Computed values

HgAs2O6 (space group P-31m), +1.5% biaxial strain in the (0001) plane by DFT-PBEsol (remark: doubtful) -> average electronic part of the relative permittivity 5.243, static refractive index n(0) averaged over directions 2.290
2H-CuAlO2 (space group P63/mmc), at 4 GPa by DFT-PBE -> average electronic part of the relative permittivity 5.731 [experiment: CuAlO2 (R-3m) at ambient pressure: electronic permittivity = 3.6 (single crystal, along c, refractive index from interference fringes)]
zinc blende MgO by DFT-PBEsol -> average electronic part of the relative permittivity 3.058, static refractive index n(0) averaged over directions 1.749, extraordinary minus ordinary refractive index 0.000 [experiment: MgO (Fm-3m): refractive index = 1.7366 (at 589 nm, isotropic); MgO (rocksalt, Fm-3m): electronic permittivity = 2.95 (single crystal, 295 K, infrared reflectance)]
CsAgO (space group Cmcm) by DFT-PBEsol -> average electronic part of the relative permittivity 3.811